When orthorhombic FeBe₃ (Pmmn, orthorhombic) is calculated with DFT-r2SCAN, the mass per unit volume is 4.16 g/cm3, the energy relative to the most stable decomposition products is 91 meV/atom, the cohesive energy (E_coh) is 4.10 eV atom⁻¹ and the DOS at the Fermi level is 0.17 per eV per atom.
We ran r2SCAN+U on trigonal LiBa₄MnWTeO₁₂ (P3m1, trigonal) and found that its ΔE_f is -2.6 eV atom⁻¹.
We ran DFT-r2SCAN on monoclinic La₂IrO₄ (C2/m, monoclinic) and found that its mean atomic volume is 15 Å^3/atom.
We ran r2SCAN+rVV10 on orthorhombic MnGaAlTe₃Se (Pmn2₁, orthorhombic) and found that its maximum on-site magnetic moment is 4.26 μB, its J_s is 0.00 T and its magnetic energy difference ΔE = E_other − E_FM (lowest-energy other order) is -67 meV per magnetic atom.
We ran DFT-r2SCAN on hexagonal SrZr(BO₃)₂ (P6₃/m, hexagonal) and found that its mean atomic volume is 12 Å^3/atom.
We ran DFT-r2SCAN on the (021) surface of YNi2 (Cmcm) (no spin) and found that its E_surf is 1.6 J/m^2.
When monoclinic MnCrOF₂ (P2₁, monoclinic) is calculated with r2SCAN+U, the net magnetization is 0.0 μB per atom.
When monoclinic AuIn₂GaO₅ (C2/m, monoclinic) is calculated with DFT-r2SCAN, the net magnetization is 0.0 μB per atom.
When trigonal MgBeMo₂N₄ (P3m1, trigonal) is calculated with DFT-r2SCAN, the mass per unit volume is 6.01 g/cm3 and the cohesive energy (E_coh) is 5.33 eV atom⁻¹.
We ran r2SCAN+U on tetragonal nickel monofluoride (P4₂/mmc, tetragonal) and found that its net magnetization is 0.0 μB per atom.
When Hf3Te5 (C2/c) is calculated with r2SCAN+rVV10, the mean atomic volume is 29 Å^3/atom.
When orthorhombic BaY₂TiO₆ (Pnma, orthorhombic) is calculated with r2SCAN+rVV10, the ΔE_f is -3.6 eV atom⁻¹.
When monoclinic Cr₄WO₁₂ (C2/c, monoclinic) is calculated with r2SCAN+U, the maximum on-site magnetic moment is 2.30 μB, the J_s is 0.00 T and the magnetic energy difference ΔE = E_other − E_FM (lowest-energy other order) is -14 meV per magnetic atom.
When ZrIBr (P31m) is calculated with DFT-r2SCAN, the mass per unit volume is 5.27 g/cm3, the energy relative to the most stable decomposition products is 97 meV/atom and the cohesive energy (E_coh) is 3.93 eV atom⁻¹.
We ran DFT-r2SCAN on monoclinic Sc₃B₄C (C2/m, monoclinic) and found that its net magnetization is 0.0 μB per atom.
We ran r2SCAN+rVV10 on hexagonal RhSb (P6₃/mmc, hexagonal) (no spin) and found that its ΔE_f is -0.5 eV atom⁻¹.
When tetragonal Cu₃BeO₄ (P4₂/mmc, tetragonal) is calculated with r2SCANh, the mean atomic volume is 10 Å^3/atom.
We ran DFT-r2SCAN on the (111̄) surface plane of triclinic Cs₅Ge₂TeS₆ (P1̄, triclinic) and found that its ionization potential is 3.4 eV.
We ran DFT-r2SCAN on tetragonal HfTaMoFe₆ (I4₁md, tetragonal) and found that its maximum on-site magnetic moment is 2.53 μB, its J_s is 1.30 T, its absolute spin polarisation at the Fermi level is 21 % and its magnetic energy difference ΔE = E_other − E_FM (lowest-energy other order) is 81 meV per magnetic atom.
When triclinic Ag₃GaSiO₅ (P1̄, triclinic) is calculated with DFT-r2SCAN, the mean atomic volume is 14 Å^3/atom.
When Ag2SeO3 (P21/c) is measured, the formation enthalpy is -365 kJ/mol. We ran r2SCAN+rVV10 on Ag2SeO3 (P21/c) (no spin) and found that its ΔE_f is -0.6 eV atom⁻¹.
When triclinic Al₃P₃N₈ (P1̄, triclinic) (no spin) is calculated with DFT-HSE06, the calculated bandgap is 5.3 eV.
We ran r2SCAN+rVV10 on monoclinic Co₂Al₂S₅ (P2/c, monoclinic) and found that its mean atomic volume is 18 Å^3/atom.
When orthorhombic MnRu₂ (Cmcm, orthorhombic) is calculated with anisotropic Eliashberg theory in PBEsol, the critical temperature within the anisotropic Migdal–Eliashberg formalism is 2.3 K.